DFT results

Q: What does r2SCAN give for Zr2TaC2N in No. 156 (remark: without LO-TO splitting)?
A: The highest Γ-point phonon frequency is 592 cm^-1.

Task: estimate the PBEsol result for AlB2N3 in No. 119 (-1% biaxial strain parallel to (100)) (remark: without LO-TO splitting).
Answer: highest Γ-point phonon frequency 1120 cm^-1

Q: What does PBEsol give for vacancy-ordered double perovskite SnRb2Cl6 (remark: without LO-TO splitting)?
A: The highest Γ-point phonon frequency is 299 cm^-1.
Experiment gives it a highest zone-centre phonon of 318 cm⁻¹ (at room temperature, by Raman spectroscopy, on small crystals).

Task: estimate the PBEsol result for Cd2AgAu in No. 225 (remark: without LO-TO splitting).
Answer: highest Γ-point phonon frequency 133 cm^-1

Task: estimate the PBEsol result for cubic perovskite TaKO3 (at 10 GPa) (remark: without LO-TO splitting).
Answer: highest Γ-point phonon frequency 599 cm^-1
Measurements on TaKO3 (Pm-3m) at ambient pressure find a highest zone-centre phonon of 546 cm⁻¹ (single crystal, 300 K, hyper-Raman scattering).

Q: What does PBEsol give for alpha-Zr in P63/mmc (at 3 GPa) (remark: without LO-TO splitting)?
A: The highest Γ-point phonon frequency is 175 cm^-1.

Task: estimate the PBEsol result for antifluorite Rb2Se in Fm-3m (remark: without LO-TO splitting).
Answer: highest Γ-point phonon frequency 100 cm^-1

Q: What does PBEsol give for ZrCo2Si2 in No. 139 (at 5 GPa) (remark: without LO-TO splitting)?
A: The highest Γ-point phonon frequency is 537 cm^-1.

Q: What does PBEsol give for SnO2 in No. 122 (remark: without LO-TO splitting)?
A: The highest Γ-point phonon frequency is 787 cm^-1.
Experimentally, SnO2 (rutile, P42/mnm) has a highest zone-centre phonon of 779.5 cm⁻¹ (powder, 80 K, Raman spectroscopy).

Task: estimate the LDA result for 2H-SnS2 in No. 164 (at 1.5 GPa) (remark: without LO-TO splitting).
Answer: highest Γ-point phonon frequency 334 cm^-1
As measured, SnS2 (P-3m1) at ambient pressure has a highest zone-centre phonon of 339 cm⁻¹ (single crystal, room-temperature far-infrared reflectivity).

Q: What does PBEsol give for ZrNi2Si2 in No. 139 (remark: without LO-TO splitting)?
A: The highest Γ-point phonon frequency is 501 cm^-1.

Task: estimate the PET-MAD-S 1.6 (machine-learned potential) result for SnRbAs in No. 186 (remark: without LO-TO splitting).
Answer: highest Γ-point phonon frequency 200 cm^-1

Q: What does PBEsol give for In2ScGaN4 in No. 166 (remark: without LO-TO splitting)?
A: The highest Γ-point phonon frequency is 609 cm^-1.

Q: What does PBEsol give for calcite CaCO3 in No. 167 (at 10 GPa) (remark: without LO-TO splitting)?
A: The highest Γ-point phonon frequency is 1486 cm^-1.
In experiments on CaCO3 (calcite, R-3c), the highest zone-centre phonon is 1440 cm⁻¹ (powder, film, micro-Raman).

Q: What does PBEsol give for B2AsSb in No. 160 (remark: without LO-TO splitting)?
A: The highest Γ-point phonon frequency is 674 cm^-1.

Q: What does PBEsol give for B2 RuZr (remark: without LO-TO splitting)?
A: The highest Γ-point phonon frequency is 191 cm^-1.

Task: estimate the PBEsol result for hexagonal La2O2S in No. 164 (+1.5% biaxial strain parallel to (0001)) (remark: without LO-TO splitting).
Answer: highest Γ-point phonon frequency 412 cm^-1

Task: estimate the PBEsol result for zinc-blende InP in No. 216 (remark: without LO-TO splitting).
Answer: highest Γ-point phonon frequency 295 cm^-1
Experimentally, it has a highest zone-centre phonon of 306.9 cm⁻¹ (zinc blende (B3), confocal micro-Raman).

Q: What does PBEsol give for Al3InAs4 in No. 215 (remark: without LO-TO splitting)?
A: The highest Γ-point phonon frequency is 360 cm^-1.

Q: What does PBEsol give for Au2Bi in Fd-3m (at 4 GPa) (remark: without LO-TO splitting)?
A: The highest Γ-point phonon frequency is 203 cm^-1.

Q: What does PET-MAD-S 1.6 (machine-learned potential) give for alpha-Ti in No. 194 (at 12 GPa) (remark: without LO-TO splitting)?
A: The highest Γ-point phonon frequency is 265 cm^-1.

Q: What does LAK give for MoNb in No. 221 (remark: without LO-TO splitting)?
A: The highest Γ-point phonon frequency is 239 cm^-1.

Task: estimate the PBEsol result for rock-salt ScSe (remark: without LO-TO splitting).
Answer: highest Γ-point phonon frequency 246 cm^-1

Task: estimate the PBEsol result for GaB2As2Sb in No. 119 (remark: without LO-TO splitting).
Answer: highest Γ-point phonon frequency 619 cm^-1